Compound; Space group; System; expt.; Method; Result
MnRu2Bi; Fm-3m; on the lattice of MnRu2Sb; -; r2SCAN; "mean distance to the nearest neighbour 2.687 Å; mean distance from the Bi site to its 8 nearest neighbours 2.687 Å"
chalcopyrite silver indium telluride; -; at 1.5 GPa; AgInTe2 (I-42d) at ambient pressure: volume = 33.02 Å³/atom (diffraction); HISS; volume 33 Å³ per atom
Lu2YAlO6; R-3; -; -; LDA; energy of formation -3.7 eV per atom
Sc3Se2P2; C2/m; -; -; SevenNet-l3i5 (machine-learned potential); bulk modulus 60 GPa
orthorhombic Cd2MgS2Se; Imm2; -; -; PET-OMAD-S (machine-learned potential); volume 25 Å³ per atom
monoclinic Cu3Sn4; C2/m; under +1.12% shear between [100] and [010]; -; r2SCAN; calculated band gap 0.0 eV
Ta2Nb2CN; P3m1; +2% biaxial strain in the (0001) plane; -; optB86b-vdW; "density of states within about 0.2 eV of the Fermi level 0.396 states/eV per atom; energy relative to the unstrained cell 14.98 meV/atom; mean in-plane stress, positive in tension 8.733 GPa"
rhombohedral BaCl3ISr; R3m; -; -; r2SCAN; "hole mass (harmonic mean over directions) 2.094 m_e; highest zone-centre vibration of the computed cell 189.2 cm⁻¹"